Compound & Space group & Theory & Mean atomic volume [Å3/atom] & measured \\
\hline
Hf2TiN4 & Cmc21 & DFT-r2SCAN & 11.1 & - \\
Fe2O3 & C2/m & r²SCAN+U+rVV10 & 10.8 & Fe2O3 (R-3c): volume 10.06 Å³/atom (diffraction) \\
vanadium tungsten nitride VWN$_{3}$ & No. 186 & DFT-r2SCAN & 10.9 & - \\
BaPdO2 & R-3 & DFT-r2SCAN & 19.7 & - \\
Na-Pd-Zn compound NaPdZn & No. 63 & DFT-r2SCAN & 17.4 & - \\
nickel gallium germanide Ni$_{3}$Ga$_{2}$Ge & No. 12 & DFT-r2SCAN & 13.2 & - \\
nickel aluminum zirconium nitride Ni$_{2}$AlZr$_{2}$N$_{5}$ & No. 2 & DFT-r2SCAN & 10.3 & - \\
copper zinc iron oxide Cu$_{3}$ZnFe$_{8}$O$_{16}$ & No. 1 & r²SCAN+U & 10.6 & - \\
Eu(SH)Br & No. 186 & r²SCAN+rVV10 & 25.8 & - \\
MnWSiS$_{6}$ & No. 23 & r²SCAN+rVV10 & 25.2 & - \\
chalcopyrite AIS & No. 122 & DFT-r2SCAN & 24.6 & volume 24.16 Å³/atom (diffraction) \\
Hf2N2Se & Immm & DFT-HSE06 & 17.5 & - \\
calcium indium titanium oxide CaIn$_{2}$TiO$_{6}$ & No. 62 & DFT-r2SCAN & 12.3 & - \\
Bi2NiHfO6 & P21/c & HSE06+D3 & 12.5 & - \\
Sr4Ti3VN8 & P4mm & DFT-r2SCAN & 14.3 & - \\
lithium copper indium telluride LiCuIn$_{2}$Te$_{4}$ & No. 82 & r²SCAN+rVV10 & 31.1 & - \\